According to DFT-r2SCAN, ordered Cs0.5Rb0.5LaO2 (space group No. 187) ((0001) plane strained biaxially by +1.5%) has a V/N of 21 Å^3/atom. According to r2SCAN+rVV10, MgScTiCSn (space group Pmmm) (+1.5% uniaxial strain along [010]) has a V/N of 17 Å^3/atom. According to PET-OMAD-S (machine-learned potential), NiAs-type SnCu ((10-10) plane strained biaxially by -1.2%) has a V/N of 18 Å^3/atom. Experimentally, unstrained SnCu (P63/mmc) has a volume of 19.33 Å³/atom (diffraction). According to DFT-HSE06, nickel monosulfide (space group No. 225) has a V/N of 13 Å^3/atom. In the lab, NiS (R3m) shows a volume of 13.96 Å³/atom (diffraction). At the LAK level, Hf2CO (space group No. 129) (remark: doubtful: it relaxed to a cell whose proportions differ from the given one's by over 8%) shows a V/N of 13 Å^3/atom. At the HISS level, Y2HfC3 (space group No. 139) shows a V/N of 15 Å^3/atom. At the OFR2 level, WGe2 (space group I4/mmm) shows a V/N of 15 Å^3/atom. At the DFT-PBEsol level, Hf2ZrTaTi8 (space group C2/m) shows a V/N of 18 Å^3/atom. According to DFT-r2SCAN, ordered Ta0.5Nb2.5Ru (space group No. 139) has a V/N of 17 Å^3/atom. At the MACE-MPA-0 (machine-learned potential) level, Ba2SnPbO6 (space group C2/m) shows a V/N of 16 Å^3/atom. At the MS-PBEl level, CaMgRh2O2 (space group No. 69) shows a V/N of 15 Å^3/atom. According to PET-OMAD-S (machine-learned potential), SrHg2In2 (space group No. 139) has a V/N of 26 Å^3/atom.